Computed values

Task: estimate the DFT-PBE result for a thin (101̄0)-oriented layer of ZrN (ca. 8 Å thick).
Answer: work function 3.3 eV

Q: What does DFT-PBEsol give for the (110) surface of Na3Pb2 in C2/m (15.2 Å film) (remark: doubtful: it includes the strain energy of another functional's geometry)?
A: The surface energy is 0.4 J/m².

Q: What does DFT (LDA) give for an As substitutional (AsSn) in hexagonal diamond Sn in P6₃/mmc (As doping level: 25%) (remark: doubtful)?
A: The density of states within about 0.4 eV of the Fermi level is 0.318 states/eV per atom.

Task: estimate the DFT-PBEsol result for a (112̄0)-oriented Ca₂N surface in R3̄m (3.6 Å thick layer).
Answer: surface energy 0.7 J/m²

Q: What does DFT-PBEsol give for Li3Ag2 in P4/mmm?
A: The energy of formation is -0.2 eV per atom.

Q: What does DFT-PBEsol give for AlGa₂AsN₂ in Pm (remark: doubtful: the cells may differ in a second way, such as a distortion that only some of them made, so their differences needn't come from the stated change)?
A: The lattice constant a is 6.268 Å, the lattice constant b is 3.384 Å, the lattice constant c is 8.532 Å and the β of the conventional cell is 92.26 °.

Q: What does DFT-PBEsol give for In₄CuPd in I422?
A: The volume is 20 Å³ per atom.

Task: estimate the DFT-PBEsol result for a neutral interstitial H atom (Hᵢ) in rock-salt ScC (Sc-rich environment, 54 atoms per supercell).
Answer: defect formation energy -0.8 eV

Task: estimate the DFT-PBEsol result for MgCd3Zn2O6 in Cm.
Answer: energy of formation -1.4 eV per atom

Q: What does DFT (LDA) give for a Sb-on-Te substitution (SbTe) (site 2 of 6) in ZrHfSeTe₃ in P3m1 (substituted fraction x = 1/18)?
A: The density of states within about 0.4 eV of the Fermi level is 0.346 states/eV per atom.

In the lab, Mo (Im-3m) shows a mean surface energy of 1.96 J/m² (solid at melting point).
Task: estimate the EAM (force field) result for the (001) surface of Mo in Im-3m (11.0 Å film).
Answer: surface energy 2.5 J/m²

Q: What does DFT-PBEsol give for Y2ScInN4 in P4mm?
A: The volume is 13 Å³ per atom.

Experiment gives Al2Pt (Fm-3m) a = 5.923 Å (polycrystal, XRD).
Q: What does DFT-PBEsol give for fluorite-type Al₂Pt in Fm3̄m?
A: The lattice constant a is 5.905 Å.

Task: estimate the DFT-PBE result for Al₂CuTi in P4/mmm.
Answer: density of states within about 0.2 eV of the Fermi level 0.546 states/eV per atom and mean Fermi velocity 3.761 10⁵ m/s

Task: estimate the PBE+D3 result for a sheet of Ga2SeS in Cm (2 layers).
Answer: theoretical band gap 1.7 eV

As measured, GaSe (P-6m2) has an ionisation energy of 5.4 eV (ultraviolet photoemission in ultrahigh vacuum).
Task: estimate the PBE+D3(BJ) result for a freestanding sheet of 4H-GaSe (2 ML).
Answer: ionization potential 5.5 eV

Task: estimate the DFT-PBE result for a (101̄0)-oriented MoP surface in P6₃/mmc (14.0 Å thick layer).
Answer: density of states within about 0.2 eV of the Fermi level 0.529 states/eV per atom

Q: What does DFT-PBE give for Zn substituting for Al in Al2Cu in P-3m1 (1 in 18) (remark: doubtful: it includes the strain energy of another functional's geometry)?
A: The substitution energy is 0.2 eV.

Q: What does PBE+D3(BJ) give for a sheet of MgSbSe3 in R-3 (3 layers)?
A: The ionization potential is 5.9 eV.

Q: What does DFT-PBEsol give for a (010)-oriented FeB-type NiY surface in Pnma (4.1 Å thick layer)?
A: The surface energy is 1.4 J/m².

Task: estimate the DFT-PBE result for a (110)-oriented GaInN₂ surface in I4̄2d (5.1 Å thick layer).
Answer: ionization potential 5.2 eV

Task: estimate the MACE-MPA-0 (machine-learned potential) result for a (010)-oriented AlIn₄P₃As₂ surface in Cm (6.2 Å thick layer).
Answer: surface energy 0.6 J/m²

Task: estimate the hybrid DFT (HSE06) result for a (100)-oriented Zn₅S₃SeTe surface in Imm2 (3.9 Å thick layer).
Answer: theoretical band gap 2.8 eV

Task: estimate the DFT (r2SCAN) result for an I-on-S substitution (IS) (site 2 of 3) in Zn₂Cd₄S₃Se₃ in P3m1 (substituted fraction x = 1/9).
Answer: substitution energy 1.7 eV